Relaxed structures from a DFT study of interstitial Mn in GeSe (Pnma)

They can include metastable forms and reference structures, such as a clean host or a free molecule. Learned potentials proposed many of the starting structures, and made any amorphous part.

A periodic cell (Ge48MnSe48, charge +1, atomic moments summing to 3.9 μB), relaxed in r2SCAN+rVV10:
97
Lattice="-10.9665 0 9.0978 10.9665 0 9.0978 0 11.3908 9.0978" pbc="T T T"
Se -1.616 0.943 2.311
Ge -1.353 2.862 3.998
Se 3.822 0.962 4.545
Ge 1.323 0.895 5.008
Ge 1.333 4.819 5.044
Ge -4.072 0.947 6.253
Se 1.617 2.84 6.722
Se -1.477 0.927 6.761
Se -1.558 4.823 6.784
Se 1.616 6.645 6.806
Ge 4.177 2.83 7.43
Ge -0.648 2.95 8.215
Ge -1.373 6.668 8.573
Se -7.243 0.964 8.968
Se 3.87 0.933 9.095
Se -3.977 2.815 9.102
Se 7.078 2.836 9.133
Se 3.873 4.733 9.082
Se -3.871 6.605 9.124
Mn -2.403 0.81 9.178
Ge 1.31 8.522 9.617
Ge 1.377 0.925 9.745
Ge -9.791 0.953 9.74
Ge 1.394 4.713 9.681
Ge -5.148 0.95 10.512
Ge 6.835 0.936 10.837
Ge -4.121 4.682 10.841
Ge 6.833 4.744 10.839
Ge -4.131 8.507 10.826
Se 1.615 6.63 11.33
Se 1.673 2.848 11.401
Se -9.398 2.859 11.377
Se -1.619 4.711 11.362
Se -1.624 8.521 11.386
Se 1.575 10.424 11.36
Se -1.477 0.948 11.486
Ge 4.189 2.853 11.945
Ge -6.827 6.637 11.937
Ge 4.149 6.633 11.901
Ge -6.907 2.871 11.953
Ge 4.063 10.44 11.952
Ge -1.354 2.872 13.113
Ge -1.353 6.611 13.077
Ge -1.349 10.41 13.095
Se 3.898 0.943 13.643
Se -3.873 2.836 13.635
Se 3.873 4.76 13.63
Se -7.094 8.531 13.643
Se 3.857 8.524 13.608
Se 7.11 2.847 13.668
Se -7.105 4.746 13.663
Se -3.857 6.642 13.703
Se 7.108 6.64 13.674
Se -3.846 10.421 13.678
Ge 1.382 0.953 14.171
Ge 1.346 4.746 14.193
Ge 1.34 8.5 14.167
Ge -4.119 0.95 15.346
Ge 6.825 8.561 15.349
Ge -4.131 4.719 15.362
Ge 6.863 4.721 15.401
Ge -4.108 8.56 15.426
Se 1.691 10.43 15.822
Se -1.629 0.945 15.935
Se 1.625 2.85 15.887
Se 1.618 6.647 15.908
Se -1.629 4.737 15.965
Se -1.589 8.516 16.002
Se 9.331 8.555 15.962
Ge 4.133 2.937 16.422
Ge -6.854 10.37 16.421
Ge -6.841 6.632 16.459
Ge 4.128 6.656 16.454
Ge 4.218 10.444 16.48
Ge -1.389 2.837 17.647
Ge -0.747 10.32 17.567
Ge 9.585 10.447 17.649
Ge -1.385 6.608 17.702
Se 3.839 4.764 18.173
Se -3.893 6.651 18.242
Se -7.152 8.525 18.169
Se 3.89 8.559 18.155
Se -4.123 10.421 18.232
Se 7.093 10.432 18.235
Ge 1.328 4.763 18.737
Ge 1.385 8.549 18.738
Ge -4.153 8.548 19.976
Se -1.642 8.587 20.437
Se -1.621 4.745 20.479
Se 1.622 6.633 20.462
Se 1.671 10.409 20.484
Ge 4.188 10.427 21.041
Ge -1.351 6.668 22.15
Ge -1.349 10.42 22.205
Se -3.872 10.455 22.729
Ge 1.347 8.551 23.29
Se 1.606 10.447 24.989

A periodic cell (Ge48MnSe48, charge +1, atomic moments summing to 3.8 μB), relaxed in r2SCAN+rVV10:
97
Lattice="-10.9665 0 9.0978 10.9665 0 9.0978 0 11.3908 9.0978" pbc="T T T"
Se -1.614 0.934 2.323
Ge -1.344 2.833 4.029
Se 3.809 0.967 4.57
Ge 1.308 0.951 5.127
Ge 1.358 4.737 5.118
Ge -4.108 0.949 6.34
Se 1.627 2.852 6.825
Se 1.628 6.631 6.836
Se -1.621 0.943 6.914
Se -1.62 4.729 6.887
Ge 4.154 2.856 7.359
Ge -1.34 6.669 8.536
Ge -1.36 2.837 8.628
Se -7.18 0.95 9.049
Se 3.922 0.944 9.056
Se 7.142 2.787 9.113
Se 3.882 4.75 9.082
Se -3.853 6.64 9.135
Se -3.869 2.829 9.236
Ge 1.438 1.042 9.575
Ge -9.701 0.924 9.684
Ge 1.385 4.761 9.662
Ge 1.362 8.55 9.677
Ge 6.868 0.917 10.816
Ge 6.862 4.657 10.817
Ge -4.104 8.542 10.811
Ge -4.611 1.002 10.878
Ge -4.11 4.772 10.881
Se -1.192 1.167 11.436
Se -9.376 2.82 11.361
Se 1.745 2.862 11.354
Se -1.602 4.804 11.445
Se 1.632 6.652 11.369
Se -1.615 8.569 11.411
Se 1.632 10.442 11.376
Ge -6.867 2.823 11.927
Ge 4.23 2.899 11.9
Ge -6.812 6.608 11.913
Ge 4.137 6.673 11.949
Ge 4.147 10.46 12.005
Ge -1.353 6.701 13.13
Ge -1.348 10.444 13.126
Ge -1.326 2.994 13.224
Se 3.957 0.94 13.618
Se -3.84 2.812 13.6
Se -7.099 4.745 13.637
Se 3.884 4.753 13.633
Se -7.052 8.503 13.646
Se 7.117 2.824 13.715
Se 7.101 6.619 13.678
Se -3.858 6.667 13.697
Se 3.825 8.528 13.677
Se -3.857 10.438 13.727
Ge 1.359 4.752 14.124
Ge 1.317 8.532 14.22
Ge 1.575 0.885 14.288
Ge -4.129 4.717 15.34
Ge -4.136 0.964 15.362
Ge 6.85 4.732 15.405
Ge -4.133 8.533 15.422
Ge 6.849 8.501 15.391
Se 1.605 2.821 15.833
Se -1.618 0.904 15.872
Se -1.62 4.733 15.93
Se 1.611 6.601 15.894
Se 9.362 8.543 15.897
Se 1.602 10.438 15.929
Se -1.631 8.545 16.011
Ge 4.112 10.416 16.443
Ge 4.146 2.83 16.465
Ge -6.818 6.646 16.486
Ge 4.124 6.614 16.47
Ge -6.774 10.425 16.514
Ge -1.317 2.802 17.583
Ge 9.612 10.426 17.608
Ge -1.375 6.619 17.693
Ge -1.364 10.437 17.695
Se -3.895 6.517 18.15
Se 3.838 4.702 18.171
Se -7.092 8.538 18.205
Se 3.834 8.521 18.166
Se 7.117 10.428 18.194
Se -3.912 10.407 18.346
Ge 1.325 8.431 18.697
Ge 1.329 4.703 18.752
Ge -4.197 8.323 19.902
Se 1.768 10.436 20.333
Se 1.628 6.609 20.448
Se -1.628 8.44 20.39
Se -1.614 4.711 20.517
Mn -2.775 10.73 20.738
Ge 4.327 10.388 21.101
Ge -0.138 10.809 22.008
Ge -1.368 6.659 22.196
Se -4.041 10.428 22.838
Ge 1.41 8.488 23.31
Se 1.693 10.399 25.029

A periodic cell (Ge24MnSe24, charge -1, atomic moments summing to 3.7 μB), relaxed in r2SCAN+rVV10 with forces of up to 0.11 eV/Å left:
49
Lattice="0 -3.7969 -9.0978 0 -11.3908 0 -10.9665 0 -4.5489" pbc="T T T"
Se -9.31 -12.313 -11.755
Se -9.335 -8.425 -11.568
Se -9.456 -4.666 -11.572
Ge -6.867 -12.228 -10.938
Ge -6.918 -8.41 -10.932
Ge -7.012 -4.641 -10.923
Ge -1.575 -12.458 -9.519
Ge -1.381 -8.643 -9.513
Ge -1.546 -4.866 -9.517
Se -7.359 -10.381 -9.292
Se -4.066 -5.063 -9.265
Se -7.285 -2.734 -9.252
Se -4.125 -12.449 -9.223
Se -7.264 -6.53 -9.19
Se -3.859 -8.796 -8.879
Ge -9.737 -10.39 -8.52
Ge -9.644 -6.577 -8.388
Ge -9.687 -2.722 -8.442
Ge -4.55 -3.12 -7.661
Ge -4.217 -6.839 -7.352
Ge -4.45 -10.804 -7.292
Se -2.097 -3.004 -7.038
Se -9.204 -12.242 -6.823
Se -1.704 -6.669 -6.757
Se -9.181 -4.635 -6.789
Se -1.134 -10.229 -6.725
Se -9.101 -8.346 -6.678
Ge -6.677 -12.242 -6.258
Ge -6.635 -8.426 -6.201
Mn -2.485 -12.1 -6.121
Ge -6.678 -4.66 -6.131
Ge -0.021 -12.134 -5.398
Ge -1.401 -4.641 -5.236
Ge -1.199 -8.413 -4.973
Se -7.137 -10.381 -4.576
Se -3.697 -8.687 -4.498
Se -3.796 -4.879 -4.522
Se -7.103 -2.75 -4.512
Se -6.967 -6.532 -4.406
Ge -9.668 -10.474 -4.304
Ge -9.518 -6.491 -4.326
Se -4.034 -1.089 -4.276
Ge -9.633 -2.787 -4.181
Ge -4.07 -6.791 -2.821
Ge -4.174 -10.522 -2.728
Ge -4.136 -3.089 -2.724
Se -1.655 -2.978 -2.159
Se -1.713 -10.569 -2.124
Se -1.619 -6.729 -2.131

A periodic cell (Ge48MnSe48, charge -2, atomic moments summing to 4.4 μB), relaxed in r2SCAN+rVV10:
97
Lattice="-10.9665 0 9.0978 10.9665 0 9.0978 0 11.3908 9.0978" pbc="T T T"
Se -1.54 1.044 2.31
Ge -1.366 2.927 4.033
Se 3.762 0.987 4.278
Ge 1.254 1.012 5.048
Ge 1.256 4.718 5.164
Ge -4.11 0.996 6.279
Se 1.701 2.843 6.8
Se 1.667 6.561 6.82
Se -1.607 0.998 6.853
Se -1.609 4.784 6.897
Ge 4.173 2.414 6.981
Ge -1.379 2.87 8.6
Ge -1.363 6.714 8.6
Se -7.111 1.001 9.003
Se -3.872 2.87 9.156
Se 7.265 2.918 9.153
Se -3.861 6.711 9.15
Mn 4.772 2.877 9.436
Se 3.811 5.09 9.36
Ge -9.626 0.973 9.533
Se 3.846 0.637 9.575
Ge 1.346 8.59 9.613
Ge 1.318 0.905 9.805
Ge 1.311 4.88 9.756
Ge 6.923 4.856 10.812
Ge -4.093 0.949 10.867
Ge 6.96 1.002 10.861
Ge -4.102 4.791 10.861
Ge -4.11 8.618 10.876
Se -9.372 2.887 11.214
Se -1.571 0.908 11.322
Se -1.598 8.651 11.347
Se 1.56 10.509 11.277
Se 1.532 2.909 11.448
Se -1.615 4.795 11.372
Se 1.559 6.805 11.447
Ge -6.866 2.822 11.684
Ge 4.078 10.428 11.727
Ge -6.826 6.759 11.783
Ge 4.104 6.75 11.882
Ge 3.982 2.939 12.016
Ge -1.438 2.858 13.06
Ge -1.486 6.718 13.112
Ge -1.339 10.503 13.092
Se -3.909 2.771 13.406
Se -7.215 4.722 13.422
Se -3.935 6.76 13.492
Se 3.872 0.996 13.603
Se 3.813 4.84 13.623
Se 3.881 8.691 13.607
Se 7.098 2.922 13.685
Se 7.105 6.687 13.72
Se -7.115 8.452 13.673
Se -3.849 10.541 13.652
Ge 1.349 0.934 14.136
Ge 1.244 4.892 14.217
Ge 1.421 8.714 14.218
Ge -4.049 1.031 15.192
Ge -5.458 4.412 15.216
Ge -4.116 8.514 15.249
Ge 6.851 4.803 15.412
Ge 6.835 8.606 15.408
Se -1.557 0.99 15.805
Se 1.581 2.894 15.844
Se -1.673 4.795 15.775
Se -1.587 8.557 15.824
Se 1.652 6.778 15.899
Se 1.722 10.646 15.896
Se 9.354 8.6 15.977
Ge 4.244 11.2 16.259
Ge 4.108 2.918 16.42
Ge -6.757 6.575 16.388
Ge 4.16 6.797 16.541
Ge -6.828 10.434 16.466
Ge -0.977 3.012 17.298
Ge -1.274 6.604 17.459
Ge -1.368 10.413 17.601
Ge 9.615 10.546 17.629
Se 3.851 4.784 18.125
Se -3.813 6.645 18.119
Se -7.112 8.646 18.222
Se -3.849 10.436 18.151
Se 7.144 10.552 18.208
Se 3.87 8.568 18.254
Ge 1.349 4.801 18.66
Ge 1.415 8.539 18.744
Ge -4.16 8.522 19.81
Se 1.599 6.614 20.434
Se -1.576 4.81 20.506
Se -1.648 8.52 20.452
Se 1.561 10.35 20.598
Ge 4.116 10.414 20.988
Ge -1.343 10.407 22.142
Ge -1.358 6.703 22.212
Se -3.844 10.429 22.729
Ge 1.374 8.473 23.285
Se 1.632 10.438 24.946

A periodic cell (Ge24MnSe24, atomic moments summing to 4.3 μB), relaxed in r2SCAN+rVV10 with forces of up to 0.13 eV/Å left:
49
Lattice="0 -3.7969 -9.0978 0 -11.3908 0 -10.9665 0 -4.5489" pbc="T T T"
Se -9.309 -12.269 -11.581
Se -9.28 -8.498 -11.591
Se -9.329 -4.646 -11.556
Ge -6.896 -4.66 -10.866
Ge -6.851 -12.251 -10.84
Ge -6.835 -8.418 -10.828
Ge -1.46 -12.382 -9.609
Ge -1.429 -8.526 -9.57
Se -7.289 -10.362 -9.216
Se -7.323 -6.531 -9.171
Se -7.237 -2.753 -9.183
Se -3.93 -12.408 -9.056
Se -3.824 -4.795 -9.071
Se -3.884 -8.583 -9.029
Ge -9.86 -6.91 -8.83
Ge -9.792 -10.464 -8.63
Ge -9.694 -2.813 -8.527
Ge -4.126 -6.677 -7.367
Ge -4.123 -2.919 -7.362
Ge -4.166 -10.508 -7.331
Se -9.201 -8.579 -6.956
Se -9.32 -12.272 -6.908
Se -1.641 -10.454 -6.842
Se -1.626 -6.688 -6.815
Se -1.618 -2.889 -6.826
Se -9.098 -4.468 -6.72
Ge -6.601 -8.503 -6.366
Mn -10.437 -6.473 -6.376
Ge -6.773 -12.242 -6.339
Ge -6.572 -4.544 -6.232
Ge -1.27 -12.34 -5.169
Ge -1.323 -8.558 -5.111
Ge -1.263 -4.784 -5.148
Se -7.086 -10.359 -4.668
Se -3.749 -12.39 -4.579
Se -3.867 -8.604 -4.59
Se -6.896 -6.588 -4.633
Se -3.779 -4.763 -4.558
Se -7.012 -2.676 -4.538
Ge -9.588 -10.389 -4.196
Ge -9.538 -2.79 -4.228
Ge -9.353 -6.586 -4.068
Ge -4.579 -6.701 -3.037
Ge -4.192 -10.509 -2.892
Ge -4.134 -2.879 -2.88
Se -1.715 -10.45 -2.258
Se -1.894 -6.686 -2.164
Se -1.664 -2.888 -2.211
Ge -1.359 -0.94 -0.569

A periodic cell (Ge48MnSe48, charge +2, atomic moments summing to 4.5 μB), relaxed in r2SCAN+rVV10:
97
Lattice="-10.9665 0 9.0978 10.9665 0 9.0978 0 11.3908 9.0978" pbc="T T T"
Se -1.642 0.945 2.294
Ge -1.376 2.859 3.985
Se 3.767 0.943 4.589
Ge 1.254 0.937 5.019
Ge 1.308 4.843 5.075
Ge -4.151 0.939 6.22
Se 1.62 2.85 6.739
Se -1.544 0.942 6.751
Se -1.551 4.837 6.792
Se 1.62 6.647 6.843
Ge 4.231 2.832 7.495
Ge -0.56 3.024 8.199
Ge -1.379 6.68 8.588
Se -7.228 0.946 9.005
Se -3.994 2.807 9.131
Se 7.056 2.842 9.138
Se 3.856 4.74 9.118
Se -3.881 6.596 9.134
Mn -2.279 0.932 9.204
Se 3.857 0.942 9.159
Ge 1.313 8.52 9.635
Ge 1.385 4.702 9.716
Ge -9.785 0.942 9.762
Ge 1.357 0.934 9.81
Ge -5.099 0.935 10.528
Ge 6.804 0.938 10.842
Ge 6.817 4.769 10.831
Ge -4.153 8.492 10.836
Ge -4.144 4.685 10.857
Se 1.6 6.616 11.347
Se -9.404 2.862 11.393
Se 1.665 2.852 11.436
Se -1.638 4.697 11.364
Se -1.644 8.523 11.384
Se 1.564 10.412 11.388
Se -1.485 0.94 11.546
Ge 4.139 6.634 11.949
Ge -6.915 2.848 11.99
Ge 4.19 2.85 11.984
Ge -6.824 6.644 11.961
Ge 4.053 10.429 11.989
Ge -1.36 2.887 13.143
Ge -1.357 6.604 13.065
Ge -1.373 10.419 13.081
Se 3.895 0.943 13.683
Se -3.885 2.828 13.653
Se 7.091 2.86 13.652
Se -7.138 4.747 13.669
Se 3.854 4.754 13.665
Se -3.867 6.634 13.697
Se 7.097 6.634 13.697
Se -7.107 8.524 13.675
Se 3.821 8.526 13.66
Se -3.871 10.413 13.655
Ge 1.37 0.943 14.224
Ge 1.328 4.721 14.238
Ge 1.298 8.424 14.169
Ge -4.128 0.938 15.354
Ge -4.15 4.716 15.368
Ge 6.853 4.713 15.407
Ge 6.814 8.549 15.369
Ge -4.115 8.557 15.406
Se 1.621 10.413 15.834
Se -1.644 0.942 15.94
Se 1.618 2.834 15.935
Se 1.619 6.625 15.939
Se -1.556 8.434 15.883
Se -1.647 4.722 15.969
Se 9.317 8.555 15.974
Ge 4.127 2.918 16.46
Ge -6.836 6.64 16.493
Ge 4.131 6.64 16.498
Ge -6.847 10.368 16.456
Ge 4.241 10.442 16.602
Ge -0.563 10.261 17.283
Ge -1.402 2.83 17.653
Ge -1.383 6.6 17.684
Ge 9.556 10.449 17.657
Se 3.826 4.75 18.211
Se -3.885 6.672 18.225
Se -7.141 8.528 18.204
Se 3.862 8.534 18.224
Se 7.05 10.425 18.236
Se -4.003 10.453 18.223
Ge 1.312 4.751 18.739
Ge 1.387 8.565 18.818
Ge -4.144 8.58 19.95
Se -1.644 4.753 20.48
Se 1.604 6.651 20.456
Se -1.639 8.579 20.464
Se 1.663 10.416 20.541
Ge 4.193 10.427 21.087
Ge -1.359 6.673 22.163
Ge -1.365 10.389 22.246
Se -3.89 10.441 22.75
Ge 1.332 8.55 23.335
Se 1.613 10.44 25.032

A periodic cell (Ge24MnSe24, charge +2, atomic moments summing to 4.5 μB), relaxed in r2SCAN+rVV10 with forces of up to 0.11 eV/Å left:
49
Lattice="0 -3.7969 -9.0978 0 -11.3908 0 -10.9665 0 -4.5489" pbc="T T T"
Ge -10.455 -14.382 -12.683
Ge -10.48 -10.242 -12.702
Se -9.362 -8.464 -11.379
Se -9.398 -4.803 -11.365
Se -9.429 -12.312 -11.231
Ge -6.801 -8.535 -10.883
Ge -6.825 -4.646 -10.926
Ge -6.795 -12.306 -10.776
Se -7.078 -6.578 -9.251
Se -3.793 -12.429 -9.101
Se -7.078 -10.4 -9.143
Se -3.734 -8.609 -9.061
Se -3.739 -4.82 -9.09
Se -7.074 -2.828 -9.131
Ge -9.548 -10.467 -8.555
Ge -9.55 -6.59 -8.597
Ge -9.545 -2.839 -8.519
Ge -4.157 -10.527 -7.465
Ge -4.195 -2.952 -7.451
Ge -4.098 -6.705 -7.392
Se -9.018 -8.512 -7.042
Se -9.239 -12.317 -6.844
Se -9.244 -4.756 -6.85
Se -1.643 -6.678 -6.725
Se -1.639 -2.883 -6.651
Se -1.622 -10.477 -6.648
Ge -6.796 -12.262 -6.2
Ge -6.774 -4.725 -6.21
Ge -6.145 -8.525 -6.083
Ge -1.248 -8.491 -5.005
Ge -1.297 -4.836 -4.974
Ge -1.253 -12.378 -4.916
Mn -8.857 -8.463 -4.579
Se -6.992 -6.664 -4.574
Se -3.751 -12.426 -4.501
Se -7.081 -10.343 -4.544
Se -3.757 -8.625 -4.478
Se -3.797 -4.79 -4.515
Se -7.165 -2.804 -4.538
Ge -9.654 -2.838 -4.037
Ge -4.208 -6.69 -2.854
Ge -4.139 -10.554 -2.808
Ge -4.122 -2.93 -2.812
Se -1.616 -10.494 -2.238
Se -1.661 -6.692 -2.248
Se -1.585 -2.896 -2.208
Ge -1.35 -8.572 -0.606
Ge -1.293 -4.808 -0.589
Ge -1.274 -0.972 -0.56

A periodic cell (Ge48MnSe48, charge +2, atomic moments summing to 4.5 μB), relaxed in r2SCAN+rVV10:
97
Lattice="-10.9665 0 9.0978 10.9665 0 9.0978 0 11.3908 9.0978" pbc="T T T"
Se -1.6 0.934 2.291
Ge -1.311 2.85 3.96
Se 3.889 0.955 4.512
Ge 1.38 0.978 5.074
Ge 1.388 4.743 5.074
Ge -4.178 0.915 6.266
Se -1.657 0.963 6.812
Se 1.611 2.862 6.793
Se -1.652 4.737 6.812
Se 1.619 6.631 6.774
Ge 4.096 2.86 7.358
Ge -1.384 2.848 8.516
Ge -1.369 6.609 8.526
Se 3.869 0.945 9.041
Se 3.872 4.771 9.049
Se -7.099 0.939 9.127
Se -3.896 2.847 9.1
Se 7.159 2.85 9.094
Se -3.886 6.64 9.104
Ge 1.356 0.924 9.599
Ge 1.358 4.795 9.605
Ge -9.597 0.938 9.684
Ge 1.344 8.518 9.687
Ge 6.874 0.937 10.798
Ge -4.175 0.95 10.8
Ge -4.184 4.741 10.795
Ge 6.868 4.758 10.8
Ge -4.167 8.523 10.816
Se 1.768 2.858 11.176
Se -1.635 0.959 11.363
Se -9.356 2.86 11.368
Se -1.644 4.747 11.353
Se 1.606 6.61 11.383
Se -1.624 8.519 11.423
Se 1.609 10.423 11.385
Ge -6.843 2.861 11.9
Ge 4.096 6.591 11.93
Ge -6.848 6.707 11.915
Ge 4.115 10.411 11.924
Ge 4.761 2.863 12.133
Ge -1.401 2.855 13.016
Ge -1.411 6.614 13.059
Ge -1.36 10.437 13.133
Se -3.874 2.848 13.643
Mn 2.038 2.87 13.642
Se -7.07 4.767 13.607
Se 3.855 8.51 13.639
Se -7.112 8.602 13.629
Se 3.865 1.018 13.658
Se 7.113 2.846 13.676
Se 3.878 4.706 13.656
Se -3.876 6.639 13.66
Se 7.094 6.656 13.654
Se -3.874 10.431 13.651
Ge 1.352 8.603 14.164
Ge 0.533 0.73 14.608
Ge 0.497 4.992 14.589
Ge -4.23 0.946 15.306
Ge -4.238 4.746 15.3
Ge 6.795 4.776 15.365
Ge 6.814 8.533 15.381
Ge -4.156 8.552 15.377
Se 9.324 8.525 15.935
Se -1.645 8.569 15.935
Se 1.613 10.476 15.869
Se 1.512 6.781 15.989
Se -1.643 0.933 16.06
Se 1.481 2.846 16.105
Se -1.647 4.776 16.063
Ge -6.844 6.658 16.444
Ge 4.115 10.453 16.434
Ge 4.074 2.857 16.537
Ge 4.083 6.631 16.463
Ge -6.867 10.475 16.475
Ge -1.365 10.48 17.623
Ge -1.339 6.776 17.723
Ge 9.625 10.319 17.72
Ge -1.288 2.847 17.788
Se 3.84 8.567 18.148
Se 3.853 4.777 18.215
Se -3.854 6.668 18.223
Se -7.111 8.54 18.163
Se -3.878 10.443 18.212
Se 7.11 10.423 18.21
Ge 1.354 4.782 18.782
Ge 1.329 8.589 18.784
Ge -4.163 8.564 19.93
Se -1.607 4.767 20.49
Se 1.609 6.685 20.482
Se -1.623 8.568 20.53
Se 1.604 10.498 20.474
Ge 4.093 10.532 21.025
Ge -1.357 6.652 22.236
Ge -1.398 10.476 22.168
Se -3.871 10.445 22.763
Ge 1.356 8.508 23.272
Se 1.529 10.323 25.104

A periodic cell (Ge24MnSe24, charge +2, atomic moments summing to 4.5 μB), relaxed in r2SCAN+rVV10:
49
Lattice="0 -3.7969 -9.0978 0 -11.3908 0 -10.9665 0 -4.5489" pbc="T T T"
Ge -9.753 -14.257 -13.06
Ge -9.782 -10.488 -12.938
Se -9.272 -12.392 -11.354
Se -9.3 -8.523 -11.387
Se -9.34 -4.786 -11.441
Ge -6.739 -12.428 -10.852
Ge -6.795 -8.406 -10.88
Ge -6.825 -4.735 -10.805
Ge -1.328 -4.864 -9.603
Se -7.233 -10.408 -9.274
Se -3.872 -12.509 -9.117
Se -7.225 -6.614 -9.114
Se -7.159 -2.858 -9.126
Se -4.214 -8.431 -9.005
Se -3.801 -4.825 -9.046
Mn -2.642 -10.302 -8.721
Ge -9.718 -6.715 -8.68
Ge -9.685 -2.77 -8.686
Ge -9.738 -10.493 -8.53
Ge -5.388 -10.089 -7.527
Ge -4.131 -2.918 -7.377
Ge -4.18 -6.588 -7.265
Se -9.351 -4.747 -7.003
Se -9.333 -12.365 -6.895
Se -9.391 -8.559 -6.906
Se -1.691 -6.755 -6.814
Se -1.644 -2.92 -6.776
Se -1.323 -10.495 -6.656
Ge -6.863 -12.352 -6.244
Ge -7.04 -8.546 -6.16
Ge -6.788 -4.738 -6.241
Ge -1.321 -4.853 -5.139
Ge -1.349 -12.477 -5.047
Ge -1.332 -8.534 -5.035
Se -3.805 -8.702 -4.588
Se -7.209 -6.637 -4.6
Se -7.154 -2.872 -4.556
Se -3.864 -12.48 -4.54
Se -7.261 -10.445 -4.546
Se -3.79 -4.858 -4.513
Ge -9.608 -2.889 -3.99
Ge -4.159 -10.583 -2.866
Ge -4.21 -6.806 -2.933
Ge -4.1 -2.997 -2.81
Se -1.671 -10.645 -2.285
Se -1.55 -2.898 -2.245
Se -1.732 -6.751 -2.084
Ge -0.435 -4.696 -0.873
Ge -1.358 -8.862 -0.566

A periodic cell (Ge48MnSe48, charge +2, atomic moments summing to 4.5 μB), relaxed in r2SCAN+rVV10:
97
Lattice="-10.9665 0 9.0978 10.9665 0 9.0978 0 11.3908 9.0978" pbc="T T T"
Se -1.398 0.955 2.376
Ge -1.347 2.885 3.997
Se 3.894 0.956 4.553
Ge 1.383 0.947 5.076
Ge 1.34 4.759 5.097
Ge -4.123 0.942 6.221
Se -1.631 0.943 6.805
Se 1.588 2.851 6.79
Se -1.652 4.688 6.821
Se 1.618 6.645 6.822
Ge 4.079 2.961 7.307
Ge -1.407 2.815 8.528
Ge -1.391 6.542 8.537
Se 3.754 0.97 8.966
Se -7.115 0.943 9.117
Se -3.901 2.838 9.127
Se 3.787 4.777 9.087
Se -3.884 6.611 9.133
Se 6.792 3.025 9.152
Mn 8.363 1.122 9.335
Ge 1.293 4.795 9.604
Ge 1.194 0.91 9.696
Ge 1.361 8.569 9.668
Ge -9.623 0.954 9.771
Ge 5.669 1.34 10.645
Ge -4.151 0.942 10.826
Ge -4.134 4.733 10.845
Ge -4.114 8.554 10.816
Ge 6.85 4.872 10.922
Se 1.529 2.844 11.329
Se 1.612 6.648 11.344
Se -1.636 0.95 11.416
Se -9.281 2.869 11.421
Se -1.628 4.722 11.412
Se -1.618 8.537 11.379
Se 1.665 10.429 11.402
Ge -6.828 6.649 11.92
Ge 4.133 6.658 11.877
Ge 4.184 10.444 11.939
Ge 3.906 2.802 12.006
Ge -6.765 2.868 11.961
Ge -1.396 2.841 13.126
Ge -1.359 6.638 13.093
Ge -1.37 10.399 13.112
Se 7.095 2.803 13.575
Se 3.848 4.714 13.585
Se -7.098 4.776 13.641
Se 7.095 6.615 13.633
Se -7.129 8.535 13.631
Se 3.871 8.521 13.622
Se -3.89 10.453 13.609
Se 3.737 0.943 13.669
Se -3.881 2.846 13.695
Se -3.863 6.637 13.68
Ge 1.296 4.83 14.138
Ge 1.215 0.858 14.194
Ge 1.355 8.561 14.198
Ge 6.812 4.692 15.292
Ge -4.147 8.571 15.341
Ge -4.166 0.934 15.366
Ge -4.122 4.736 15.406
Ge 6.845 8.502 15.382
Se 1.601 2.854 15.827
Se 9.372 8.386 15.836
Se -1.553 4.834 15.913
Se 1.646 6.638 15.887
Se -1.632 8.574 15.936
Se 1.658 10.45 15.905
Se -1.613 0.913 16.026
Ge 4.171 10.359 16.418
Ge 4.156 6.63 16.465
Ge -6.842 6.673 16.484
Ge -6.842 10.455 16.491
Ge 4.198 2.824 16.569
Ge -0.515 3.037 17.36
Ge 9.719 10.162 17.565
Ge -1.389 10.462 17.628
Ge -1.355 6.712 17.659
Se 7.124 10.318 18.093
Se 3.868 4.742 18.194
Se -3.856 6.685 18.234
Se 3.854 8.528 18.162
Se -7.104 8.564 18.186
Se -3.881 10.46 18.21
Ge 1.325 8.524 18.698
Ge 1.409 4.719 18.807
Ge -4.13 8.579 19.925
Se -1.609 4.72 20.419
Se 1.601 6.642 20.427
Se 1.567 10.411 20.445
Se -1.626 8.562 20.5
Ge 4.063 10.416 21.046
Ge -1.354 6.616 22.149
Ge -1.375 10.437 22.214
Se -3.873 10.424 22.794
Ge 1.318 8.516 23.312
Se 1.59 10.421 25.018

A periodic cell (Ge24MnSe24, charge +1, atomic moments summing to 3.8 μB), relaxed in r2SCAN+rVV10:
49
Lattice="0 -3.7969 -9.0978 0 -11.3908 0 -10.9665 0 -4.5489" pbc="T T T"
Ge -9.646 -10.409 -13.084
Ge -9.643 -6.626 -13.064
Ge -10.057 -14.235 -12.839
Se -9.34 -12.283 -11.362
Se -9.241 -8.519 -11.404
Se -9.295 -4.762 -11.346
Ge -6.828 -12.316 -10.769
Ge -6.77 -8.5 -10.757
Ge -6.787 -4.689 -10.779
Ge -1.356 -12.434 -9.617
Ge -1.314 -8.598 -9.598
Ge -1.402 -4.818 -9.606
Se -7.126 -10.408 -9.08
Se -7.115 -6.597 -9.105
Se -7.153 -2.806 -9.087
Se -3.818 -4.856 -8.958
Se -3.801 -12.39 -8.859
Se -3.79 -8.626 -8.941
Ge -9.615 -10.407 -8.597
Ge -9.615 -6.591 -8.59
Ge -9.639 -2.845 -8.564
Ge -3.882 -10.488 -7.3
Ge -4.104 -6.725 -7.243
Ge -4.047 -2.956 -7.192
Se -9.403 -12.308 -6.896
Se -9.384 -8.5 -6.908
Se -9.31 -4.718 -6.876
Se -1.496 -3.015 -6.755
Se -1.466 -10.49 -6.724
Se -1.601 -6.725 -6.693
Ge -6.969 -12.326 -6.318
Ge -6.928 -8.463 -6.309
Ge -6.835 -4.696 -6.237
Ge -1.144 -12.455 -5.096
Mn -4.959 -10.655 -4.972
Ge -1.177 -8.592 -5.013
Ge -1.261 -4.867 -4.979
Se -3.652 -12.663 -4.684
Se -7.397 -10.371 -4.652
Se -7.177 -6.612 -4.578
Se -7.187 -2.788 -4.581
Se -3.792 -4.829 -4.475
Se -3.722 -8.517 -4.434
Ge -4.183 -2.909 -2.85
Ge -4.201 -6.643 -2.758
Ge -4.355 -10.161 -2.534
Se -1.866 -10.518 -2.168
Se -1.717 -2.928 -2.181
Se -1.718 -6.719 -2.142
